Computed values

Crystal & Symmetry & System & Functional & Remark & Result & expt. \\
\hline
PbSrSn2O6 & I-42m & - & MACE-MPA-0 (machine-learned potential) & without LO-TO splitting & maximum zone-center phonon frequency (no LO-TO splitting) 671 1/cm & - \\
ordered AlSe0.25S0.75 & P3m1, trigonal & - & PBE+D3(BJ) & - & mean atomic volume 22.2 Å³ per atom & - \\
GeSiC2 & P-6m2 & at 4 GPa & optB88-vdW & - & mean atomic volume 14.2 Å³ per atom & - \\
Sn2In3Pt3 & Pmm2, orthorhombic & (100) in-plane biaxial strain of +0.5% & DFT (PBE) & doubtful: the k-mesh, or the interpolation on it, may be too coarse & ΔE vs. the undeformed cell 0.131 meV per atom; average in-plane stress (σxx + σyy)/2 (tensile > 0) 0.509 GPa & - \\
RuCaSrO4 & I4mm, tetragonal & - & DFT (PBEsol) & - & near-Fermi-level density of states (DOS, window half-width ≈ 0.2 eV) 0.448 states/eV per atom & - \\
AlPN2 & - & 2D slab & hybrid DFT (HSE06) & - & VBM depth below vacuum 6.72 eV & - \\
LaP3O8 & Cm, monoclinic & - & DFT (PBEsol) & - & E_f -2.24 eV atom⁻¹ & - \\
MnFePd3Ni3 & P-4m2 & -0.8% biaxial strain in the (100) plane & PET-OMat-S (machine-learned potential) & - & mean atomic volume 13.0 Å³ per atom & - \\
MnCuP & P4/nmm, tetragonal & - & WC & - & near-Fermi-level density of states (DOS, window half-width ≈ 0.2 eV) 0.269 states/eV per atom; maximum local spin moment 3.029 μB & - \\
Pb5S2Se3 & R-3m & - & DFT (PBEsol) & - & E_f -0.62 eV atom⁻¹ & - \\
PbMg & Pmma, orthorhombic & (001) plane strained biaxially by +3%, remaining dimensions unchanged & revPBE & - & average vF 10.90 10⁵ m/s & - \\
filled skutterudite Ru4CeP12 & - & at a pressure of 4 GPa & DFT (PBE) & doubtful: the gap is so narrow that the bands may be crossed or inverted & calculated bandgap 0.11 eV & Ru4CeP12 (filled skutterudite, Im-3) at ambient pressure: band gap = 0.08 eV (NMR) \\
Ga2InScO6 & R3, rhombohedral & - & SevenNet-0 (machine-learned potential) & - & bulk modulus B0 161 GPa & - \\
rocksalt LaAs & Fm-3m, cubic & (001) in-plane biaxial strain of -2% & DFT (r2SCAN) & - & ΔE vs. the undeformed cell 14.19 meV per atom; average in-plane stress (σxx + σyy)/2 (tensile > 0) -3.986 GPa & - \\
BN & P-6m2, hexagonal & (0001) in-plane biaxial strain of -2.4% & GW (G₀W₀@PBE) & - & calculated bandgap 6.14 eV & unstrained BN (P-6m2): optical gap = 6.04 eV (deep-UV cryogenic micro-photoluminescence of the exciton) \\
CdSr2TeO6 & C2/m, monoclinic & - & DFT (PBEsol) & - & calculated bandgap 1.75 eV & CdSr2TeO6 (P21/c): band gap = 3.8 eV (powder, diffuse reflectance) \\